Calculated properties

Within HLE17, In2C3N6 [C2/m] is found to have an electron effective mass of 0.63 m_0.
ReB2-type RuB2 [P6_3/mmc, #194] (+2% strain along the [0001] axis, no transverse cell relaxation) was studied in HSE06, where its theoretical band gap equals 0.0 eV. Experiment gives unstrained RuB2 (orthorhombic layered, puckered boron honeycomb, Pmmn) a band gap of 0 eV (metallic, no gap).
Within r²SCAN, In4Ga3P7 [R3m] is found to have a harmonic mean of the directional hole effective masses of 0.208 m_0.
monoclinic Ge2C3 [C2/m, #12] was studied in mBJ, where its theoretical band gap equals 1.2 eV.
Within r²SCAN, rhombohedral Y2IrNi3 [R-3m, #166] is found to have a crystallographic density Dx of 9.591 g cm⁻³, a ⟨dNN⟩ of 2.682 Å, a lattice parameter along the a axis of 5.044 Å, a cell parameter along the c axis of 12.87 Å and a mean bond length between the Y site and its 16 nearest neighbours of 3.032 Å.
Within SevenNet-0 (machine-learned potential), cubic YPt2In [Fm-3m, #225] is found to have a formation energy of -0.9 eV/atom.
Within r²SCAN, tetragonal Al5As4Sb [I-4m2, #119] (remark: doubtful) is found to have an electron effective mass of 0.35 m_0.
tetragonal Ga2AlAs3 [I-4m2, #119] was studied in r²SCAN (remark: without LO-TO splitting), where its top zone-centre optical mode equals 381 1/cm.
Within HSE12, monoclinic Lu2BiAsO8 [C2, #5] (+2.4% isotropic strain within the (001) plane) (remark: doubtful: the cells may differ in a second way, such as a distortion that only some of them made, so their differences needn't come from the stated change) is found to have a theoretical band gap of 3.5 eV.
orthorhombic RaAu2Cl6 [Immm, #71] was studied in GGA-PBEsol, where its DOS near EF (about ±0.2 eV) equals 0.144 states/eV per atom.
Within GGA-PBEsol, cubic ScPdCuZn [F-43m, #216] is found to have a cell volume per atom of 15 A^3/atom.
Within mBEEF, cubic CrC [Fm-3m, #225] is found to have a DOS near EF (about ±0.4 eV) of 0.527 states/eV per atom, a spin polarization near the Fermi level of 78.18 % and a largest single-site spin moment (m_max) of 2.193 Bohr magnetons.
trigonal La6Cu2SiGeSe14 [P3, #143] (under uniaxial strain of -2.4% in the [1-100] direction) was studied in r²SCAN0, where its theoretical minimum direct band gap equals 3.413 eV.
orthorhombic TaNb2Ag6In3 [Cmmm, #65] was studied in r²SCAN, where its cell volume per atom equals 19 A^3/atom.
Within r²SCAN+D4, tetragonal MgZn4Te5 [I-4m2, #119] is found to have an electron effective mass of 0.13 m_0.
monoclinic NbAl [P2_1/m, #11] was studied in r²SCAN, where its crystallographic density Dx equals 5.953 g cm⁻³, its ⟨dNN⟩ equals 2.710 Å, its lattice parameter along the a axis equals 2.908 Å, its lattice parameter b equals 4.549 Å, its cell parameter along the c axis equals 5.087 Å and its conventional unit cell angle β equals 96.29 deg.
tetragonal AgCuScAlS4 [I-4, #82] was studied in GGA-PBEsol, where its cell volume per atom equals 20 A^3/atom.
rhombohedral Na2CaGeCl6 [R3, #146] was studied in DD-PBE0, where its theoretical minimum direct band gap equals 6.290 eV.
Within LDA, tetragonal ZrNbRu [I4mm, #107] (remark: doubtful: it includes the strain energy of another functional's geometry) is found to have a formation energy of -0.3 eV/atom.
Within B3LYP, Rb2PtSe2 [Immm] (+2.4% biaxial strain in the (100) plane) (remark: without LO-TO splitting) is found to have a top zone-centre optical mode of 202 1/cm.
tetragonal MgZnS2 [I-42d, #122] was studied in HSE06, where its theoretical band gap equals 3.9 eV.
tetragonal Sb2Al3P5 [I-4m2, #119] (under 3 GPa) was studied in GGA-PBEsol, where its cell volume per atom equals 22 A^3/atom.
Ti2Cd [I4/mmm] (on the lattice of Ti2Ir) was studied in PET-OMat-S (machine-learned potential), where its lowest optical-branch frequency at the BZ center (negative for an imaginary mode) equals 209.8 1/cm.
Within GGA-PBEsol, rhombohedral Y2Ga2AlN5 [R-3m, #166] is found to have a formation energy of -0.9 eV/atom.
ZnTi [P4/nmm] was studied in r²SCAN, where its 300 K lattice-scattering resistivity in the basal plane equals 40.30 μΩ·cm, its phonon-limited resistivity along the c axis at 300 K equals 74.91 μΩ·cm, its λ equals 0.777 and its conduction-electron mean free path at 300 K equals 3.445 nm.
Within HSE06, ZrV2C [Cmcm] is found to have a DOS near EF (about ±0.2 eV) of 0.511 states/eV per atom.
SrRh4P3 [P4/mmm] was studied in PET-MAD-S 1.6 (machine-learned potential), where its formation energy equals -1.0 eV/atom.
Within PBEsol+D3, tetragonal Na2SbO3F [I4mm, #107] is found to have an elastic stiffness constant C13 of 51.98 GPa, an elastic stiffness constant C33 of 113.8 GPa, an elastic stiffness constant C44 of 20.86 GPa, a Poisson's ratio νH in the Hill approximation of 0.322, a vL (polycrystal) of 5.593 km s⁻¹ and a transverse sound velocity vt of the polycrystalline aggregate of 2.863 km s⁻¹.
Within r²SCAN, trigonal InAlN2 [P3m1, #156] (under 2 GPa) is found to have a dilatation ΔV/V of -1.160 %.
tetragonal MgZnTe2 [P-4m2, #115] (-0.75% isotropic strain within the (001) plane) was studied in r²SCAN+D4, where its lowest optical-branch frequency at the BZ center (negative for an imaginary mode) equals 43.41 1/cm, its average high-frequency dielectric constant equals 6.236, its directionally averaged long-wavelength refractive index equals 2.497 and its extraordinary minus ordinary refractive index equals -0.036.
monoclinic Pt4Si3Ge [Pm, #6] was studied in HSE06, where its cell volume per atom equals 15 A^3/atom.
RbCu2AgTeSe [Cm] was studied in LDA, where its formation energy equals -0.3 eV/atom.